Q: What does HSE12s+SOC give for AlAu (space group P213)?
A: The mean atomic volume is 16.4 Å³ per atom.

Q: What does SOGGA give for ZnHg2Se3 (space group P3m1) (at 2 GPa)?
A: The mean atomic volume is 25.5 Å³ per atom.

Task: estimate the MS0 result for L12 SnPt3 (space group Pm-3m).
Answer: mean atomic volume 15.8 Å³ per atom
Measurements on SnPt3 (Pm-3m) find a volume of 16.00 Å³/atom (diffraction).

Q: What does GGA-PBEsol give for Cd5SSeTe3 (space group Cm)?
A: The mean atomic volume is 30.8 Å³ per atom.

Task: estimate the HSE result for AgSnGe (space group F-43m).
Answer: mean atomic volume 23.1 Å³ per atom

Q: What does HSE give for AlMnH6 (space group R-3) (remark: doubtful: it relaxed to a cell whose proportions differ from the given one's by over 8%)?
A: The mean atomic volume is 9.9 Å³ per atom.

Q: What does HSE give for Ta2Mo3 (space group R-3m)?
A: The mean atomic volume is 16.3 Å³ per atom.

Q: What does DFT-LDA give for CdSnAg2Cl6 (space group R3)?
A: The mean atomic volume is 23.2 Å³ per atom.

Task: estimate the BEEF-vdW result for V3S2 (space group I4/mmm).
Answer: mean atomic volume 15.5 Å³ per atom

Q: What does r²SCAN give for Zn2Ge3O8 (space group C2/m)?
A: The mean atomic volume is 10.4 Å³ per atom.
Experiment gives Zn2Ge3O8 (P4332) a volume of 10.65 Å³/atom (diffraction).

Task: estimate the WC result for K3GeSe3 (space group C2/m).
Answer: mean atomic volume 30.7 Å³ per atom

Q: What does r²SCAN give for NaK2As (space group F-43m)?
A: The mean atomic volume is 28.5 Å³ per atom.